DFT results

formula  space group  method  remark  result  expt.
As2GeMn  #122  rVV10  -  length of lattice vector a 5.842 Å; c lattice constant 11.237 Å  -
AlSb  F-43m  r²SCAN+rVV10  -  length of lattice vector a 6.159 Å  a = 6.13 Å (single crystal, 300 K)
Na2WO4  Fd-3m  SCAN  -  length of lattice vector a 9.029 Å  a = 9.13 Å (298 K, time-of-flight neutron powder diffraction)
RbTiO(PO4)  Pna21  revPBE+D3  -  length of lattice vector a 13.047 Å; cell parameter along the b axis 6.565 Å; c lattice constant 10.566 Å  a = 12.963, b = 6.503, c = 10.562 Å (293 K, diffraction, on the paper's own axes)
Co2MnSn  Fm-3m  PBE  -  length of lattice vector a 5.989 Å  a = 6 Å (L21, 298 K)
Ni3TeO6  R3  r²SCAN  -  length of lattice vector a 5.097 Å; c lattice constant 13.772 Å  a = 5.11, c = 13.74 Å (trigonal (rhombohedral lattice), corundum-related, 300 K, hexagonal setting, X-ray diffraction)
orthorhombic EuMnO3  -  B3LYP  -  length of lattice vector a 6.006 Å; cell parameter along the b axis 7.434 Å; c lattice constant 5.428 Å  a = 5.866, b = 7.448, c = 5.34 Å (diffraction, on the paper's own axes)
B2 IrZr  -  HSE06+D3  -  length of lattice vector a 3.241 Å  a = 3.318 Å (B2)
B20 FeGe  -  PBE  -  length of lattice vector a 4.663 Å  a = 4.7 Å (cubic B20)
NaMnF3  Pnma  OFR2  -  length of lattice vector a 5.723 Å; cell parameter along the b axis 7.904 Å; c lattice constant 5.458 Å  a = 5.747, b = 8.004, c = 5.548 Å (diffraction, on the paper's own axes)
rhombohedral Br3Cr  -  r²SCAN  -  length of lattice vector a 6.387 Å; c lattice constant 19.162 Å  a = 6.27, c = 18.269 Å (rhombohedral layered, 300 K, hexagonal setting, X-ray powder diffraction)
GaNTi2  #194  AM05  -  length of lattice vector a 2.973 Å; c lattice constant 13.199 Å  a = 3.003 Å (hexagonal)
Cd2O4Sn  #55  RPBE  -  length of lattice vector a 5.703 Å; cell parameter along the b axis 10.241 Å; c lattice constant 3.270 Å  a = 5.546, b = 9.888, c = 3.193 Å (diffraction, on the paper's own axes)
skutterudite LaRu4Sb12  -  PBEsol  -  length of lattice vector a 9.267 Å  a = 9.27 Å (filled skutterudite)
calcite-type BFeO3  -  r²SCAN  -  length of lattice vector a 4.626 Å  a = 4.626, c = 14.496 Å (calcite structure)
HoNiSb  F-43m  LAK  -  length of lattice vector a 6.380 Å  a = 6.262 Å (powder)
Os2Si3  #60  PBEsol  -  length of lattice vector a 11.133 Å; cell parameter along the b axis 8.965 Å; c lattice constant 5.574 Å  a = 11.094, b = 8.927, c = 5.551 Å (diffraction, on the paper's own axes)
tetragonal Ge3Nb5  -  vdW-DF2  -  length of lattice vector a 10.419 Å; c lattice constant 5.300 Å  a = 10.14, c = 5.15 Å (W5Si3 type, phase composition given as NbGe0.54)
low-temperature GeS2  #43  vdW-DF-cx  -  length of lattice vector a 11.754 Å; cell parameter along the b axis 22.509 Å; c lattice constant 6.881 Å  a = 11.66, b = 22.34, c = 6.86 Å (diffraction, on the paper's own axes)
h-LuMnO3  #185  r²SCAN  -  length of lattice vector a 6.007 Å; c lattice constant 11.387 Å  a = 6.04, c = 11.395 Å (single crystal, powder X-ray diffraction of ground crystal)
tetragonal Heusler FeRh2Sn  -  vdW-DF3-opt2  -  length of lattice vector a 4.111 Å; c lattice constant 7.051 Å  a = 4.15, c = 6.912 Å (tetragonally distorted Heusler, 293 K)
EuIr2Si2  #139  HSE06  -  length of lattice vector a 4.094 Å; c lattice constant 10.275 Å  a = 4.066, c = 10.022 Å (10 K, synchrotron powder diffraction)
CrF3  #167  PBE+U  -  length of lattice vector a 5.068 Å; c lattice constant 13.403 Å  a = 4.98, c = 13.22 Å (trigonal)
orthorhombic GeN2Zn  -  HSE06  -  length of lattice vector a 5.452 Å; cell parameter along the b axis 6.437 Å; c lattice constant 5.184 Å  a = 6.44, b = 5.467, c = 5.191 Å (ordered orthorhombic, wurtzite-derived, Pna21 setting, x-ray diffraction, on the paper's own axes)
Li2O  Fm-3m  optB88-vdW  -  length of lattice vector a 4.600 Å  a = 4.61 Å (300 K, neutron diffraction)
D022 Al3Ti  -  r²SCAN0  -  length of lattice vector a 3.798 Å; c lattice constant 8.573 Å  a = 3.84, c = 8.58 Å (D0_22)
Sc5Ga3  P63/mcm  revPBE+D3  -  length of lattice vector a 7.991 Å; c lattice constant 5.786 Å  a = 8.067, c = 6.036 Å (Si3Mn5 type)
Mo  #229  B3LYP  -  length of lattice vector a 3.174 Å  a = 3.142 Å (bcc, X-ray diffraction)
filled skutterudite CeOs4P12  -  revPBE+D3  -  length of lattice vector a 7.992 Å  a = 8.063 Å (filled skutterudite, LaFe4P12 type)
O11Pb2Se2V2  #2  HSEsol  -  length of lattice vector a 6.800 Å; cell parameter along the b axis 7.123 Å; c lattice constant 9.764 Å; lattice angle α 96.88 degrees; β 93.47 degrees; unit-cell parameter γ 95.82 degrees  -
magnetoplumbite-type BaFe12O19  -  HSE06+D3  D3 may have made this false  length of lattice vector a 5.862 Å; c lattice constant 23.000 Å  a = 5.89, c = 23.215 Å (magnetoplumbite, powder, 298 K, XRD Rietveld)
olivine Co2O4Si  -  MS2  -  length of lattice vector a 10.248 Å; cell parameter along the b axis 5.983 Å; c lattice constant 4.785 Å  a = 10.304, b = 6.004, c = 4.782 Å (diffraction, on the paper's own axes)